{"compound": "ScCoC₂", "space_group": "Amm2", "method": "r2SCAN", "volume per atom [Å³/atom]": 10}
{"compound": "Rb2Hf6Ti9C12O6", "space_group": "P-31m", "method": "r2SCAN", "volume per atom [Å³/atom]": 12}
{"compound": "ScFeB2", "space_group": "Pnma", "method": "r2SCAN", "volume per atom [Å³/atom]": 10}
{"compound": "Cs₂RbAl₂AsSe₃", "space_group": "Pnma", "method": "r2SCAN+rVV10", "volume per atom [Å³/atom]": 33}
{"compound": "K₃SnTe₃", "space_group": "C2/m", "method": "r2SCAN+rVV10", "volume per atom [Å³/atom]": 40, "measured": "K3SnTe3 (P21/c): volume = 40.08 Å³/atom (diffraction)"}
{"compound": "Cd₁₅Be₄InS₂₀", "space_group": "P1", "method": "r2SCANh", "volume per atom [Å³/atom]": 23}
{"compound": "cesium hexafluorovanadate(V) (CsVF₆)", "space_group": "R3̄", "method": "r2SCAN", "volume per atom [Å³/atom]": 17}
{"compound": "La₂VO₅", "space_group": "Pnma", "method": "HSE06", "volume per atom [Å³/atom]": 15}
{"compound": "Ba₂Mg₄Ge₃", "space_group": "P6̄2m", "method": "r2SCAN", "volume per atom [Å³/atom]": 26}
{"compound": "SbB₃S₆", "space_group": "R3", "method": "r2SCAN+rVV10", "volume per atom [Å³/atom]": 18}
{"compound": "Zr₂N", "space_group": "P4₂/mnm", "method": "r2SCAN", "volume per atom [Å³/atom]": 16}
{"compound": "chalcopyrite BeSiN2", "space_group": "I-42d", "method": "HSE06+D3", "volume per atom [Å³/atom]": 8, "measured": "BeSiN2 (Pna21): volume = 8.36 Å³/atom (diffraction)"}
{"compound": "CrSnNbO₆", "space_group": "P4₂nm", "method": "r2SCAN", "volume per atom [Å³/atom]": 11}
{"compound": "MgAu₂HfO₄", "space_group": "P2/c", "method": "r2SCAN", "volume per atom [Å³/atom]": 14}
{"compound": "ordered Ba₀.₅Sr₀.₅I₂", "space_group": "P2/m", "method": "r2SCAN+rVV10", "volume per atom [Å³/atom]": 48}
{"compound": "V₇Te", "space_group": "Im3̄m", "method": "r2SCAN", "volume per atom [Å³/atom]": 14}